Computed values

GGA-PBEsol run on CrTiC (space group R3m, no. 160), (11-20) surface, 8.9 Å thick film finished: electronic DOS in a window of about ±0.2 eV centered on the Fermi energy = 0.736 states/eV per atom
GGA-PBEsol run on SnTi2O6 (space group P-31m, no. 162) finished: B_0 = 210 GPa
PET-MAD-S 1.6+D3(BJ) (machine-learned potential) run on AlInSe5 (space group Cc) finished: ΔE_f = -0.57 eV/atom
HSE06 run on Ga2SeTe2 (space group Cc, no. 9), (010) surface, 10.5 Å thick film finished: calculated minimum direct band gap = 1.456 eV [measured: bulk Ga2SeTe2 (defect zincblende with ordered vacancy planes, F-43m): band gap = 1.22 eV (optical transmission and reflectance)]